Calculated properties

Compound, Symmetry, System, Functional, Remark, Result, experimental value
TiTaGe2, Pmm2, +2% biaxial strain in the (100) plane, DFT (PBEsol), -, "near-Fermi-level density of states (DOS, window half-width ≈ 0.2 eV) 0.450 states/eV per atom; average band velocity magnitude at EF 5.726 10⁵ m/s; direction-averaged in-plane stress σip (positive for tension) 5.210 GPa", -
Al3AsSb2, P3m1, +4.5% shear strain between [0001] and [1-100], GW (G0W0@LDA), -, calculated Eg 0.67 eV, -
InGa5N6, R3, "(11-20) biaxial strain, ε∥ = +1.6%, ε⊥ = 0", HSE06@PBE, -, calculated min. direct gap 2.049 eV, -
BaCuF4, Cmc21, "ε_[001] = -3%, uniaxial", DFT (PBEsol), -, distance from Cu to its farthest first-shell neighbor 2.206 Å; mean ε_trans 1.102 %, -
orthorhombic TiNiSi, -, -, SevenNet-l3i5 (machine-learned potential), -, average volume per atom 13.2 Å3/atom, volume = 13.19 Å³/atom (diffraction)
CaPbTe2, P4/mmm, -, TPSS, -, CBM effective mass 0.14 m_e, -
LiCuInS3, Imm2, -, PBE+D3(BJ), -, "near-Fermi-level density of states (DOS, window half-width ≈ 0.2 eV) 0.414 states/eV per atom", -
HfSiC2, P3m1, P3m1 order with 12% unlike pairs, MACE-MPA-0 (machine-learned potential), -, total energy with respect to the P3m1 configuration with 25% unlike-atom pairs -73.99 meV/atom, -
LaOBiS2, -, "sheet, +0.8% biaxial strain in its plane", HSE06@PBE, -, IP 5.60 eV, -
HfZr, Pm-3m, at 3 GPa, TPSS, doubtful: it includes the strain energy of another functional's geometry, enthalpy relative to the P-6m2 phase 127.3 meV/atom, -
SrLa2SnO6, P21/c, -, DFT (PBEsol), -, unit cell dimension a 9.157 Å; b-axis length 5.640 Å; unit-cell parameter c 5.993 Å; mass density 6.226 g/cc; mean distance to the closest neighbouring atom 2.175 Å; angle between the a and c axes of the conventional cell 91.24 °, -
CdAs, P63mc, -, LAK, doubtful: it includes the strain energy of another functional's geometry, ΔHf 0.14 eV atom⁻¹, -
D022 Mn3Ga, -, -, DFT (PBEsol), -, average volume per atom 12.1 Å3/atom, -
Sn2Ge2SSe3, -, "ultrathin sheet, under an in-plane biaxial strain of +0.5%", rev-vdW-DF2, -, mean distance to the closest neighbouring atom 2.592 Å; z_max − z_min of the atomic positions 8.319 Å; min. Ge–1NN distance 2.416 Å; distance from Ge to its farthest first-shell neighbor 2.658 Å, -
Cu2O3, Pn-3m, at the lattice parameters of Ag2O3, DFT-LDA, -, mean distance to the closest neighbouring atom 2.138 Å; mean bond length between the Cu site and its 6 nearest neighbours 2.138 Å, -
BaCdSbF, P4/nmm, -, PBE0@PBE, -, calculated Eg 1.49 eV, -
LiPdCu, Imma, -, DFT (PBEsol), without LO-TO splitting, highest phonon wavenumber at q = 0 (without LO–TO splitting) 351 cm⁻¹, -
Gd2NiRuO6, P21/c, -, PBE+U, -, ΔHf -2.62 eV atom⁻¹, -
LaYFe2O6, P4/mmm, -, optB88-vdW, -, "near-Fermi-level density of states (DOS, window half-width ≈ 0.2 eV) 0.547 states/eV per atom; electron spin polarization in an energy window around EF -70.75 %; maximum atom-resolved spin moment 2.409 μ_B", -
NbRuO4, Cmmm, -, DFT-LDA, -, "near-Fermi-level density of states (DOS, window half-width ≈ 0.2 eV) 0.667 states/eV per atom", -
MgCdCu2O4, P3m1, -, DFT (PBEsol), -, ΔHf -1.14 eV atom⁻¹, -
BaSnZr2O6, Pmm2, -, PET-MAD-S 1.6 (machine-learned potential), -, average volume per atom 14.8 Å3/atom, -
GeTe, P63mc, -, PET-OMat-S (machine-learned potential), doubtful: it includes the strain energy of another functional's geometry, relative energy (rocksalt phase = 0) 92.94 meV/atom, -
AuInTe2, R-3m, -, DFT (PBEsol), -, "near-Fermi-level density of states (DOS, window half-width ≈ 0.2 eV) 0.552 states/eV per atom; average band velocity magnitude at EF 7.934 10⁵ m/s", -